VLiRb<sub>2</sub>O<sub>4</sub> (Fddd) by r²SCAN → formation energy -2.36 eV per atom
IrLaH<sub>6</sub> (R-3m) by HSE06 → theoretical least direct gap 4.01 eV, theoretical band gap with spin-orbit coupling 3.32 eV
LuLaCs<sub>2</sub>O<sub>4</sub> (C2/m) by r²SCAN → density 6.86 g/cm³, energy above competing phases 21 meV/atom, cohesive energy 5.42 eV/atom
V<sub>2</sub>YRbO<sub>6</sub> (P4/mmm) by r2SCAN+U → largest atomic moment 0.71 μB, magnetisation 0.00 T, lead of parallel spins over the best other order -20 meV per magnetic atom
LaGdRhTe3 (Cmcm) by r²SCAN → magnetic moment 0.00 μB per atom
Tl<sub>2</sub>Gd<sub>6</sub>BN (Fm-3m) by r²SCAN → largest atomic moment 7.02 μB, magnetisation 0.00 T, size of the spin polarisation at Fermi level 0.0 %, lead of parallel spins over the best other order -33 meV per magnetic atom
BiAs<sub>2</sub>Te<sub>3</sub>I<sub>3</sub> (R3) by r2SCAN+rVV10 → density 6.02 g/cm³, energy above competing phases 11 meV/atom, cohesive energy 2.50 eV/atom
ScBiBa<sub>2</sub>O<sub>6</sub> (Fm-3m) by r2SCAN+rVV10 → formation energy -2.76 eV per atom
LiN<sub>3</sub> (C2/m) by r²SCAN → density 1.90 g/cm³, cohesive energy 4.15 eV/atom; vs expt.: density = 1.83 g/cm³ (monoclinic)
TcPbO<sub>4</sub> (I4<sub>1</sub>/a), double counting: following, kelvin: 600 by PBEsol+DMFT at 600 K, paramagnetic → paramagnet's gap by DMFT 0.0 eV, mass enhancement by DMFT 1.8, electronic heat capacity coefficient γ by DMFT, per formula unit 17.3 mJ/(mol K²), paramagnet's largest lasting local moment along one axis by DMFT 0.6 μB, largest instantaneous local moment along one axis by DMFT 1.74 μB
CsB<sub>2</sub>F<sub>7</sub> (Fmm2) by PBE → theoretical least direct gap 7.78 eV
ZnLi<sub>2</sub>Ge (P6<sub>3</sub>/mmc) by r²SCAN → density 3.90 g/cm³, energy above competing phases -40 meV/atom, cohesive energy 2.51 eV/atom, states at Fermi level 0.08 per eV per atom; vs expt.: ZnLi2Ge (low-temperature β, Li2ZnSi type, P-3m1): density = 3.77 g/cm³ (X-ray density, X-ray diffraction)
WNCl<sub>2</sub> (Cmcm), spin polarisation off by r2SCAN+U+rVV10 → volume 23.8 Å³ per atom
BaGe<sub>2</sub>S<sub>5</sub> (Cm) by a learned potential, on a structure that the potential relaxed and DFT didn't → volume by a learned potential, on a structure that it relaxed and DFT didn't 23.78 Å³ per atom, formation energy by a learned potential, on a structure that it relaxed and DFT didn't -1.000 eV per atom, energy above rivals by a learned potential, on a structure that it relaxed and DFT didn't 33 meV per atom; vs expt.: BaGe2S5 (Fd-3m): volume = 25.84 Å³/atom (diffraction)
scheelite-type Mo<sub>2</sub>YLiO<sub>8</sub> (I-4) by r²SCAN → density 4.73 g/cm³, energy above competing phases -2 meV/atom, cohesive energy 5.91 eV/atom; vs expt.: Mo2YLiO8 (scheelite, I41/a): density = 4.67 g/cm³ (single crystal)
NiCa<sub>3</sub> (Pnma) by PBE → magnetic moment 0.00 μB per atom
PtNi<sub>2</sub>Mn (I4/mmm) by r²SCAN → magnetic moment 1.40 μB per atom
AgMgSc (P4/mmm) by r²SCAN → volume 20.6 Å³ per atom
UO<sub>3</sub> (Pm-3n) by r2SCAN+U (remark: the magnetic order is undecided) → magnetic moment 0.00 μB per atom
NiMgTl<sub>2</sub>F<sub>6</sub> (P4/mmm) by r2SCAN+U → formation energy -2.63 eV per atom
Pr<sub>2</sub>SiB<sub>5</sub> (Cmmm) by PBE (remark: 4f moments left out) → magnetic moment 0.00 μB per atom
Ir<sub>2</sub>Ta (P6<sub>3</sub>/mmc) by r²SCAN → volume 15.2 Å³ per atom
HS<sub>2</sub>O<sub>3</sub>Cl<sub>3</sub> (P-1) by r2SCAN+D4 → theoretical band gap 2.69 eV
AuRbBr<sub>2</sub> (Pnma) by HSE06 → theoretical band gap 4.20 eV